Compound & Symmetry & System & Method & Remark & Calculated energy band gap [eV] & expt. \\
\hline
triclinic CuAlCOCl$_4$ & #2 & uniaxial strain ε = -0.5% along [100] & ωB97X & doubtful: the cell may not be fully relaxed & 10.82 & - \\
ReRhCoSi & F-43m & - & HSE06 & - & 0.00 & - \\
rhombohedral SrLiCu$_2$ & #166 & - & mBEEF & - & 0.00 & - \\
tetragonal Y$_3$Pd$_2$Ga & #123 & - & PBEsol & - & 0.00 & - \\
tetragonal CsSn$_4$Bi$_3$ & #123 & - & HSE06 & - & 0.00 & - \\
monoclinic BaSr$_5$SSe$_3$Te$_2$ & #8 & uniaxial strain ε = -1.6% along [100] & HSE06 & - & 2.60 & - \\
orthorhombic YZn$_2$AlGa & #22 & - & HSE06 & - & 0.00 & - \\
tetragonal AlRu & #123 & - & PBEsol & - & 0.00 & AlRu (Pm-3m): band gap 0 eV (metallic, no gap) \\
tetragonal B$_7$N$_4$P$_3$ & #119 & at a pressure of 3 GPa & TASK & - & 1.02 & - \\
rhombohedral BeZnSe$_2$ & #166 & - & HSE06 & doubtful & 0.23 & - \\
trigonal HgSe & #154 & uniaxial strain ε = -0.75% along [1$\bar{1}$00] & HSE06 & - & 2.08 & unstrained HgSe (F-43m): band gap 0.0 eV (zero-gap material) \\
orthorhombic RbKPdBr$_4$ & #47 & at a pressure of 6 GPa & GLLB-SC & - & 2.00 & - \\
monoclinic Pb$_5$GeTe$_6$ & #12 & - & r²SCAN & - & 0.94 & - \\
tetragonal CuZn$_2$GaTe$_4$ & #121 & -0.8% isotropic strain within the (100) plane & AM05 & - & 0.73 & - \\
trigonal ordered In$_{0.5}$Al$_{0.5}$Sb & #156 & - & HSE06 & - & 1.06 & - \\
tetragonal Sc$_2$HfPd & #123 & lattice fixed to that of Sc$_2$HfCu & PBEsol+DMFT & - & 0.00 & - \\